First-principles data

With PBE0, we obtain for monoclinic MgSiO$_{3}$ (C2/m) a calculated smallest direct gap of 7.328 eV. In experiments on MgSiO3 (enstatite, Pbca), the band gap is 8.8 eV (300 K, normal-incidence specular reflectance).
Calculations on GeSi5 (P3m1) (at 4 GPa) with DFT-PBEsol yield a calculated smallest direct gap of 1.252 eV.
With DFT-PBEsol, we obtain for cubic Li$_{3}$CaGaTe$_{4}$ (P$\bar{4}$3m) a calculated smallest direct gap of 0.615 eV.
Calculations on rhombohedral Sb$_{2}$S$_{3}$ (R$\bar{3}$m) (+1.5% (0001) biaxial strain, out-of-plane dimension fixed) with r2SCAN+D4 yield a calculated smallest direct gap of 0.621 eV. In experiments on unstrained Sb2S3 (Pnma), the smallest direct gap is 1.72 eV (single crystal, direct, optical absorption).
Calculations on orthorhombic ordered W$_{0.5}$Mo$_{0.5}$O$_{3}$ (Imma) (at p = 4 GPa) with SCAN yield a calculated smallest direct gap of 0.480 eV.
With PBEsol0, we obtain for trigonal TiSnS$_{4}$ (P$\bar{3}$m1) a calculated smallest direct gap of 1.943 eV.
Calculations on tetragonal Ba$_{3}$SnS$_{5}$ (I4/mcm) (+1% (001) biaxial strain) with HSE06@PBE yield a calculated smallest direct gap of 2.708 eV.
With B3LYP, we obtain for orthorhombic SrPbHfTiO$_{6}$ (Pmm2) (uniaxial strain ∥ [100]: -3.6%, transverse dimensions constant) a calculated smallest direct gap of 4.713 eV.
With PBE0@PBE, we obtain for delta-H$_{3}$AlO$_{3}$ (+2% (001) biaxial strain, out-of-plane dimension fixed) a calculated smallest direct gap of 8.075 eV.
With HSE06@PBE, we obtain for rhombohedral ordered Cd$_{0.5}$Zn$_{0.5}$S (R3m) a calculated smallest direct gap of 2.381 eV.
Calculations on trigonal In$_{2}$GaAl$_{3}$N$_{6}$ (P3m1) with GW (G₀W₀@PBE) yield a calculated smallest direct gap of 3.434 eV.
Calculations on monoclinic ZrPtSe$_{4}$ (P2/m) (at p = 1.5 GPa) with rev-vdW-DF2 (remark: doubtful: the gap is so narrow that the bands may be crossed or inverted) yield a calculated smallest direct gap of 0.418 eV.
With DFT-PBE, we obtain for trigonal ordered WSe$_{1.75}$Te$_{0.25}$ (P3m1) (+1% (0001) biaxial strain) a calculated smallest direct gap of 1.056 eV.
With HSE06@PBE, we obtain for MgZn3O4 (Pmm2) (-2% biaxial strain in the (001) plane) a calculated smallest direct gap of 2.999 eV. As measured, Mg0.25Zn0.75O (alloy, wurtzite, P63mc) has a band gap of 3.8 eV (film, 300 K, optical absorption).
With HSE06@PBE, we obtain for rhombohedral InAlO$_{3}$ (R3m) (uniaxial [0001] strain of -0.8%) a calculated smallest direct gap of 3.879 eV.
Calculations on trigonal ordered Cd$_{0.25}$Zn$_{0.75}$S (P3m1) with DFT (LDA) yield a calculated smallest direct gap of 1.517 eV. In the lab, Cd0.25Zn0.75S (alloy, P63mc) shows a band gap of 3.2 eV (film, optical absorption).